When triclinic Cs4BiCu6SbF22 in No. 1 is calculated with r2SCAN+U (remark: the magnetic order is undecided), the magnetization M is 0.06 μB/atom. We ran r2SCAN+rVV10 on tetragonal NaNdO2 in No. 141 (remark: 4f moments left out) and found that its magnetization M is 0.00 μB/atom. When L21 Ni2ZnGe is calculated with r2SCAN, the magnetization M is 0.00 μB/atom. When tetragonal Sr2YFe3O8 in No. 123 is calculated with r2SCAN, the magnetization M is 0.00 μB/atom. When orthorhombic KSrFe3O6 in No. 20 is calculated with r2SCAN, the magnetization M is 0.00 μB/atom. When monoclinic PtSn3O5 in No. 15 is calculated with r2SCAN+rVV10, the magnetization M is 0.00 μB/atom. We ran r2SCAN+U on β-CrPO4 and found that its magnetization M is 0.00 μB/atom. When monoclinic Au2ScRuO6 in No. 10 is calculated with r2SCAN, the magnetization M is 0.00 μB/atom. We ran r2SCAN on orthorhombic BaLa5Ga3 in No. 62 and found that its magnetization M is 0.22 μB/atom. When orthorhombic Hf3BN5 in No. 55 is calculated with r2SCAN, the magnetization M is 0.00 μB/atom. When tetragonal FeZn in No. 123 is calculated with r2SCAN, the magnetization M is 1.26 μB/atom. When ZnFeAl2Te6 in P2 is calculated with r2SCAN+rVV10, the magnetization M is 0.01 μB/atom. We ran HSE06+D3 on monoclinic (N3S4)(NO3) in No. 14 and found that its magnetization M is 0.00 μB/atom. We ran r2SCAN+U on Cu2O(SO4) in I41/amd and found that its magnetization M is 0.00 μB/atom. When CuS0.5O2.5 (alloy, C2/m) is measured, the saturation moment per atom is 0.0575 μB (along b, 1.5 K, neutron diffraction). When tetragonal Sc3Co2Pd4Sn3 in No. 139 is calculated with LDA, the magnetization M is 0.00 μB/atom. We ran r2SCAN on tetragonal Ba3HfO5 in No. 123 and found that its magnetization M is 0.00 μB/atom.